[r2SCAN] AsBe2P3Si2 (space group C2): formation enthalpy = -0.41 eV atom⁻¹
[PBEsol] Al4PAs3 (space group Amm2): average electron effective mass = 0.30 m₀
[rev-vdW-DF2] Ga2AlBSb4 (space group P3m1), +2% biaxial strain in the (0001) plane, other dimensions held: D(E) averaged from about 0.2 eV below to about 0.2 eV above EF = 0.058 states/eV per atom, energy relative to the unstrained structure = 8.470 meV atom⁻¹, average in-plane normal stress (+ tensile, − compressive) = 2.330 GPa
[HSE06] ordered Mg0.5Zn0.5O (space group P-4m2), +1% equibiaxial strain in (001): calculated lowest direct band-gap energy E_dir = 3.458 eV; vs experiment: Mg0.5Zn0.5O (alloy, P63mc): band gap = 4.5 eV (film)
[PBEsol] LaNbO6Sr2 (space group C2/m): calculated lowest direct band-gap energy E_dir = 3.394 eV
[LDA] P2ScZr (space group I4_1/amd) (remark: doubtful: it includes the strain energy of another functional's geometry): formation enthalpy = -1.55 eV atom⁻¹
[LDA+SOC] Al2Ga3Lu (space group P-3m1): D(E) averaged from about 0.2 eV below to about 0.2 eV above EF = 0.212 states/eV per atom
[PET-OMAD-S (machine-learned potential)] Ga4InN4Sb (space group Cm): compression modulus = 122 GPa
[r2SCAN] AuFrS (space group Cmcm) (remark: without LO-TO splitting): top zone-centre optical mode = 344 cm⁻¹
[HSE06] AuGaO8Se2 (space group C2/m): lowest optical phonon frequency at Γ (imaginary shown as negative) = -83.41 cm⁻¹
[r2SCANh] Na2Te4TiTl2 (space group C222), fixed Cs2Na2TiTe4 cell: calculated lowest direct band-gap energy E_dir = 2.187 eV
[MACE-MPA-0 (machine-learned potential)] ErO4W (space group Cmmm): compression modulus = 176 GPa
[r2SCAN] Br2Cl4Cs2Se (space group I4/mmm), +3% equibiaxial strain in (001): εzz (z normal to the (001) plane) = -3.195 %
[r2SCAN] BaMg2P2 (space group I4/mmm): compression modulus = 49 GPa
[PBEsol+D3] LiSr2NSe (space group P4/mmm): isotropic shear modulus μ (Hill approximation) = 43.82 GPa, Young's modulus E in the Hill approximation = 105.4 GPa, c11 = 146.9 GPa, c12 = 28.72 GPa, c13 = 21.19 GPa, c33 = 104.8 GPa
[r2SCAN] Li2PtO3 (space group C2/m), at 15 GPa: length of lattice vector a = 5.057 Å, length of lattice vector b = 8.747 Å, cell parameter along the c axis = 4.840 Å, calculated density = 8.500 g/cm³, average nearest-neighbour interatomic distance = 2.008 Å, shortest O–neighbor distance in the first coordination shell = 1.999 Å; vs experiment: Li2PtO3 (C2/m): a = 5.184 Å (on the paper's own axes)
[PBEsol] AuRu2Sc3 (space group Cmmm): mean atomic volume = 16.7 Å³/atom
[GW (G₀W₀@r2SCAN)] CdGeO4SnZn (space group Pm): calculated band gap = 1.52 eV
[PET-OMat-S+D3(BJ) (machine-learned potential)] ZrSn2S4Se2 (space group Cm) (remark: without LO-TO splitting): top zone-centre optical mode = 319 cm⁻¹
[rMS-RPBEl] Al2NP (space group Pmn2_1), +1.5% equibiaxial strain in (001): calculated lowest direct band-gap energy E_dir = 0.495 eV
[LDA] La2AsTe (space group P4/mmm) (remark: without LO-TO splitting): top zone-centre optical mode = 185 cm⁻¹
[r2SCAN+rVV10] HfNi2Si3 (space group P-4m2): mean atomic volume = 14.6 Å³/atom
[DD-RSH-CAM+SOC] SSb4Se3Te2 (space group R3m): calculated lowest direct band-gap energy E_dir = 0.352 eV
[GW (G₀W₀@HSE06)] Rb2HfCl6 (space group P-3m1), on the lattice of Rb2TiCl6: calculated lowest direct band-gap energy E_dir = 7.173 eV
[LDA] AsBi2PSe8 (space group P1) (remark: doubtful): formation enthalpy = -0.08 eV atom⁻¹
[DD-PBE0+SOC] Al3N7Sc4 (space group R-3m): calculated lowest direct band-gap energy E_dir = 2.061 eV
[HSE06] In2PSb (space group Cm): calculated lowest direct band-gap energy E_dir = 0.476 eV, directionally averaged hole effective mass (harmonic mean) = 0.089 m₀
[r2SCAN] GeTiZr (space group I4/mmm) (remark: without LO-TO splitting): top zone-centre optical mode = 308 cm⁻¹
[r2SCAN+D3(BJ)] AgNa3O2 (space group Ibam): calculated band gap = 1.53 eV
[r2SCAN] Cu5InSb (space group P4/mmm): calculated density = 8.509 g/cm³, average nearest-neighbour interatomic distance = 2.661 Å, length of lattice vector a = 3.764 Å, cell parameter along the c axis = 7.637 Å, d_avg (Cu site to first-shell neighbours) = 2.679 Å
[HSE06] Gd3RbS6Tl2 (space group C2/m): formation enthalpy = -1.76 eV atom⁻¹
[r2SCAN] L12 ZrAl3 (space group Pm-3m): calculated density = 4.194 g/cm³, average nearest-neighbour interatomic distance = 2.889 Å, length of lattice vector a = 4.085 Å, mean bond length between the Zr site and its 12 nearest neighbours = 2.889 Å; vs experiment: a = 4.073 Å (L1_2, metastable cubic phase); ZrAl3 (tetragonal, I4/mmm): density = 4.1 g/cm³